DFT (PBEsol) run on InFe2O4 (space group R-3m, no. 166), spin-polarized, FM finished: unit-cell edge length a = 3.367 angstrom, c lattice constant = 25.29 angstrom, density = 5.826 g/cm3, average nearest-neighbor distance = 1.998 angstrom; vs observed: InFe2O4 ((1,1)-type, R-3m): a = 3.339 Å
HSE06@PBE run on Sn4Se5S3 (space group Cm), +1% biaxial strain in the (010) plane finished: calculated band gap = 1.03 eV
rVV10 run on GeSn2ZnO4 (space group P4/nmm) finished: average electron effective mass = 0.46 m0
vdW-DF-C09 run on Ru2BiKO6 (space group Imm2, no. 44), under uniaxial strain of -4.5% in the [001] direction finished: DOS near E_F (about ±0.2 eV) = 0.593 states/eV per atom, spin polarisation near the Fermi level = -11.65 %, maximum atom-resolved spin moment = 1.047 μ_B
DFT (PBEsol) run on WZrN2 (space group P-3m1, no. 164) finished: formation energy from the elements = -0.95 eV/atom
PBE+D3(BJ) run on GeSc2Se2Te2 (space group R3m, no. 160), 3 GPa finished: volume change = -8.550 %
DFT (PBEsol) run on PbCsBrCl2 perovskite (space group P4/mmm, no. 123) finished: reciprocal of the direction-averaged inverse hole effective mass = 0.162 m0
SCAN run on Sn3Si5 (space group Cmm2, no. 35) finished: mean atomic volume = 25.0 Å3/atom
HSE06@PBE run on beta-silicon nitride, (0001) biaxial strain, ε_∥ = +1.5%, ε_⊥ = 0 finished: calculated E_g (direct) = 5.956 eV; vs observed: unstrained Si3N4 (cubic spinel, Fd-3m): band gap 4.8 eV (powder, soft X-ray absorption and emission spectroscopy)
DFT (PBEsol) run on Al3P2As (space group C222, no. 21), (001)-plane biaxial strain: +0.8% finished: mean atomic volume = 21.4 Å3/atom
DFT (PBE) run on fcc nickel finished: mean atomic volume = 11.0 Å3/atom; vs observed: volume 10.94 Å³/atom (diffraction)
PET-OMat-S (machine-learned potential) run on VFeRu2 (space group Fm-3m, no. 225) finished: isotropic shear modulus μ (Hill approximation) = 96.52 GPa, Young's modulus E in the Hill approximation = 250.6 GPa, elastic modulus C11 = 310.2 GPa, elastic modulus C12 = 155.5 GPa, elastic modulus C44 = 111.9 GPa, Hill-averaged Poisson ratio = 0.298
DFT (PBE) run on BP2N (space group Pmm2, no. 25) finished: DOS near E_F (about ±0.2 eV) = 0.202 states/eV per atom, average v_F = 6.281 10⁵ m/s
DFT-LDA run on InAlZnO4 (space group R3m), -1% biaxial strain in the (0001) plane (remark: doubtful) finished: reciprocal of the direction-averaged inverse hole effective mass = 2.468 m0
PBE+D3(BJ) run on α-quartz SiO2 (space group P3221), +1.5% biaxial strain in the (11-20) plane finished: average electron effective mass = 0.50 m0; vs observed: SiO2 (amorphous): electron mass 0.5 m_e (film, tunnelling effective mass, thermally grown thin oxide, Fowler-Nordheim tunnelling)
r2SCAN meta-GGA run on Hf7Ba2S16 (space group R-3, no. 148) finished: calculated band gap = 1.83 eV